DFT results

Magnéli phase Ti$_7$O$_{13}$ by r²SCAN+U -> cell volume per atom 10.7 A^3/atom [measured: volume 10.52 Å³/atom (diffraction)]
Ba$_3$Si$_4$Te in Pnma by DFT-r2SCAN -> mass density 3.93 g/cm^3, formation energy with respect to competing phases 36 meV/atom, crystal binding energy relative to isolated atoms 4.22 eV atom⁻¹
Ag2BeSnTe4 in I-42m by DFT-HSE06 -> computed smallest direct gap 0.30 eV
CuLi$_3$O$_3$ in P4$_2$/mnm by DFT-HSE06 -> computed smallest direct gap 2.74 eV
IrSn2Ge in P21/c by DFT-r2SCAN -> shear modulus 46 GPa, E-modulus 116 GPa
ZnCd$_3$Te$_4$ in Pmn2$_1$ by r²SCAN+rVV10 -> cell volume per atom 32.9 A^3/atom
Zr$_4$C$_3$H$_2$ in R-3m by DFT-r2SCAN -> weighted surface energy of the Wulff shape 1.55 J m-2, largest {hkl} Wulff area fraction 71 %, flatness of the Wulff polyhedron 1.57, elongation of the crystal's equilibrium form 1, ECS sphericity 0.82, ΔE$_f$ (5 nm particle) -0.795 eV atom⁻¹
Ga$_3$Co$_2$Li$_2$ in I4/mmm by r²SCAN+rVV10 -> mass density 6.12 g/cm^3, formation energy with respect to competing phases 75 meV/atom, crystal binding energy relative to isolated atoms 3.39 eV atom⁻¹, density of states at the Fermi energy 0.38 per eV per atom
Tb2Ge2O7 in Fd-3m, (211) surface by DFT-r2SCAN -> surface energy γ 1.92 J m-2
thallium uranate (Tl$_2$UO$_4$) in Pbam, no spin by DFT-r2SCAN -> cell volume per atom 18.9 A^3/atom
tetraindium triselenide (In$_4$Se$_3$) in Pnnm by DFT-HSE06 -> computed smallest direct gap 0.62 eV, computed electronic band gap E$_g$ with SOC included 0.59 eV [measured: band gap 0.64 eV (orthorhombic, direct), band gap 0.65 eV]
Ru2TaO6 in P42/mnm by DFT-r2SCAN -> formation energy per atom -1.85 eV atom⁻¹
CrTlGeSeS$_3$ in R-3 by DFT-HSE06 -> computed E$_g$ 1.85 eV
CsLiSn2 in Fd-3m by r²SCAN+rVV10 -> magnetization M 0.00 μB/atom
Ni$_5$SiO$_7$ in R3m by r²SCAN+U -> magnetization M 0.08 μB/atom
CuLi$_4$NaAs$_2$ in R3m by DFT-r2SCAN -> computed E$_g$ 1.05 eV
OsRu$_2$W (110) in Cmcm by DFT-r2SCAN -> work function 4.89 eV
K2Lu2HfO6 in C2/m by DFT-r2SCAN -> weighted surface energy of the Wulff shape 0.68 J m-2, largest {hkl} Wulff area fraction 40 %, flatness of the Wulff polyhedron 1.79, elongation of the crystal's equilibrium form 1.05, ECS sphericity 0.81, ΔE$_f$ (5 nm particle) -3.127 eV atom⁻¹
AgPt$_3$NaB (10-11) in P6/mmm by DFT-r2SCAN -> surface energy γ 1.36 J m-2
Tm$_2$O$_2$Te in C2/c by DFT-r2SCAN -> formation energy per atom -3.32 eV atom⁻¹
AlMg$_2$Ge$_2$P$_5$ in C222$_1$ by G0W0 with the Wannier-Mott model (from r²SCAN) (remark: with the binding by the Wannier-Mott model) -> lowest direct excitonic transition energy from G₀W₀ and the Bethe–Salpeter equation 2.45 eV
Pb5O8 in R-3m by DFT-HSE06 -> cell volume per atom 19.8 A^3/atom
Os$_4$Mn$_3$Si in Im-3m by DFT-r2SCAN -> max. atomic moment 3.20 μ_B, saturation magnetic polarisation J$_s$ 1.00 T, abs((N_↑ − N_↓)/(N_↑ + N_↓)) at E$_F$ 88 %, energy gain of the FM state over the most stable alternative spin configuration 50 meV per magnetic atom
2H-molybdenum sulfide selenide by r²SCAN+rVV10 -> bulk modulus B$_0$ 55 GPa